With rev-vdW-DF2, we obtain for NaSnN [P63mc] a V/N of 17.6 Å^3/atom. When it is measured, the volume is 17.44 Å³/atom (220 K, diffraction). Calculations on Cd2OS [I-42d] with vdW-DF2 yield a V/N of 22.7 Å^3/atom. With r²SCAN, we obtain for TaTiBa2O6 [P4/mmm] a ρ_ab (phonon-limited, 300 K) of 18.89 uOhm cm, a ρ_c (phonon-limited, 300 K) of 21.37 uOhm cm, an e-ph coupling constant of 0.196 and an electron mean free path at 300 K of 11.21 nm. Calculations on ordered AsSbS1.5Te1.5 [R-3m] with r²SCAN+D3(BJ) yield a mass density of 5.667 g/cm³, a mean NN distance of 2.790 angstrom, an a-axis lattice constant of 3.950 angstrom, a length of lattice vector c of 56.76 angstrom and an average nearest-neighbor distance at the 6-coordinate As site of 2.666 angstrom. With HSEsol+SOC, we obtain for PtLaAg [P4/nmm] a theoretical band gap of 0.00 eV. Calculations on ordered ReS1.25Se0.75 [Cm] with r²SCAN+D3(BJ) yield a heat of formation of -0.42 eV/atom. With GGA-PBEsol, we obtain for Ga3AlN3Sb [Cm] (-2.4% biaxial strain in the (001) plane) a V/N of 14.2 Å^3/atom. With mTASK, we obtain for ordered MgSn0.5Si0.5N2 [I-42m] (uniaxially strained by -4.5% along [100], zero transverse strain) a theoretical minimum vertical band gap of 3.444 eV. Calculations on AgBa2P [R-3m] with PET-MAD-S 1.6 (machine-learned potential) yield a min. optical phonon freq. at Γ (imag. as negative) of 57.20 cm-1. Calculations on In2CuAgTe4 [I-4] with WC yield a theoretical band gap of 0.00 eV. With GGA-PBEsol, we obtain for Nb2Ca2O7 [Cmc21] a heat of formation of -2.99 eV/atom. In experiments on Nb2Ca2O7 (P21), the formation enthalpy is -3.153 eV/atom (298.15 K). With PET-OMat-S (machine-learned potential), we obtain for Pb5SiC2 [R3m] a V/N of 25.9 Å^3/atom.